Simulation summary

We ran the study of adsorption in HSE06+D4 (starting from r2SCAN's structures) on the (100) surface of AgCuInGaTe4 (space group I-4) and found that its ΔE_ads(CO) at the HSE06-D4 level is -0.24 eV. When the (107) surface of Cr₂Rh₃ (space group I4/mmm) is calculated with r2SCAN+rVV10, the surface energy γ is 2.56 J m⁻². Experimentally, CaTiO3 (Pnma) has a volume of 11.18 Å³/atom (298 K, diffraction). We ran PBE0 on orthorhombic CaTiO₃ (space group Pnma) and found that its cell volume per atom is 11.1 Å³ per atom. When the (0001) surface of LaHBr2 (space group P63/mmc) is calculated with HSE06, as a correction to r2SCAN+rVV10, the ionization energy I from DFT-HSE06 is 7.68 eV and the HSE06 electron affinity is 2.79 eV. When double perovskite Sr₂NiUO₆ is calculated with r2SCAN+U+rVV10, the cell volume per atom is 13.5 Å³ per atom. When the (116) surface of InGaAlSb₃ (space group Imm2) is calculated with r2SCAN+rVV10, the surface energy γ is 0.65 J m⁻². When HfZr₂Se₆ (space group P3̄m1) is calculated with r2SCAN+rVV10, the bulk elastic modulus is 35 GPa. We ran r2SCAN on the (0001) surface of Zr₃Ti₂Ga₃ (space group P6₃/mcm) and found that its E_ads(H) from r2SCAN is -1.355 eV. When Y₂Pd₅Ga₅ (space group Pmmm) is calculated with r2SCAN, the cell volume per atom is 17.4 Å³ per atom. When the neutral oxygen vacancy in YIrO₄ (space group P2₁/c) is calculated with r2SCAN, the change in net spin moment caused by a single vacancy is 0.00 Bohr magnetons. We ran r2SCAN on Li₂SrRh (space group Pmmn) and found that its bulk elastic modulus is 36 GPa. When CuHg₂InSe₄ (space group Cm) is calculated with HSE06+D3, the theoretical energy band gap is 0.33 eV.